DFT results

## CsK2YNb2O8 in P-3m1, trigonal
hybrid DFT (HSE06) results
calculated bandgap energy: 5.96 eV

## PbSn3Te3Se in Amm2, orthorhombic
HISS results
calculated minimum direct band gap: 0.323 eV

## Sc3SiC in Pm-3m, cubic
WC results
density of electronic states g(E) within roughly 0.2 eV on either side of the Fermi level: 0.453 states/eV per atom

## BaMgBiF in P4/nmm, tetragonal
DFT (PBEsol) results
atomic volume: 26.1 Å^3/atom

## AlLa in Pm-3m, cubic
DFT-LDA results
atomic volume: 26.3 Å^3/atom

## LuGa4N5 in I4/m, tetragonal
hybrid DFT (HSE06) results
calculated minimum direct band gap: 2.971 eV

## BaLa2O3 in P-3m1, trigonal
r2SCAN-L results
calculated bandgap energy: 0.00 eV

## AuAlSe2 in I-42d, tetragonal
evGW@r2SCAN results
calculated minimum direct band gap: 1.250 eV

## Cu2AlBSe4 in I-4, tetragonal, +3% uniaxial strain along [001], other dimensions held
DFT (PBEsol) results
energy difference ΔE with respect to the unstrained lattice: 6.275 meV per atom
σ (uniaxial, tension positive): 3.507 GPa

## ZrCo2Si2 in I4/mmm, tetragonal
DFT (PBEsol) results
phonon-limited basal-plane resistivity at 300 K: 17.43 μΩ-cm
c-axis resistivity due to electron-phonon scattering at 300 K: 7.334 μΩ-cm
λep: 0.205
mean free path le of conduction electrons at 300 K: 10.86 nm

## Sc2Ga3N5 in Imm2, orthorhombic
DFT (PBEsol) results
length of lattice vector a: 3.274 Å
b-axis lattice constant: 16.65 Å
unit cell dimension c: 4.567 Å
volumetric mass density: 4.922 g/cm^3
mean nearest-neighbour distance: 1.979 Å

## CaMgHgF6 in Imm2, orthorhombic
PBEsol+D3(BJ) results
remark: doubtful: it includes the strain energy of another functional's geometry
ΔEf: -2.92 eV/atom

## In2O3 in C2/m, -3% uniaxial strain along [100]
PBE0 results
calculated bandgap energy: 2.92 eV
experiment: In2O3 (Ia-3): optical gap = 3.75 eV (undoped)

## CuCdAlS3 in Cm, monoclinic, -1% biaxial strain in the (001) plane
hybrid DFT (HSE06) results
min. optical phonon freq. at Γ (imag. as negative): 60.48 cm^-1

## MgZnRb2F6 in Fm-3m, cubic
hybrid DFT (HSE06) results
atomic volume: 13.9 Å^3/atom

## HfV4W in F-43m, cubic
DFT (PBEsol) results
isotropic Poisson ratio (VRH): 0.421
aggregate compressional wave velocity VP: 4.824 km s⁻¹
transverse acoustic velocity vT in polycrystalline form: 1.786 km s⁻¹
elastic Debye temperature θD: 246.5 K

## HfZr2S6 in C2/m, monoclinic
DFT (r2SCAN) results
atomic volume: 23.0 Å^3/atom

## Na2TaBiO6 in R3, rhombohedral
DFT (PBEsol) results
min. optical phonon freq. at Γ (imag. as negative): 41.06 cm^-1
one-third of the trace of the high-frequency dielectric tensor: 5.954
n∞ (orientational average): 2.440

## InSn7 in I-42m, tetragonal
DFT (r2SCAN) results
ΔEf: 0.10 eV/atom

## Ga3AlSbP3 in Pm, monoclinic
DFT-LDA results
remark: doubtful: the gap is so narrow that the bands may be inverted
direction-averaged hole mass mh (harmonic mean): 0.175 m0

## Mg4Se3Te in Cm, monoclinic
hybrid DFT (HSE06) results
atomic volume: 28.1 Å^3/atom

## CsPbCO3F in P-6m2, hexagonal, +1.5% biaxial strain in the (0001) plane, other dimensions held
DFT (PBEsol) results
remark: without LO-TO splitting
highest Γ-point phonon frequency: 1401 cm^-1
experiment: unstrained CsPbCO3F (P-6m2): highest zone-centre phonon = 1407 cm⁻¹ (vibrational spectroscopy)

## Ti2MoC2Si in P63mc
PET-OMAD-S (machine-learned potential) results
ΔEf: -0.74 eV/atom

## Ag2AlGaS3Te in P1, triclinic
DFT (r2SCAN) results
atomic volume: 23.4 Å^3/atom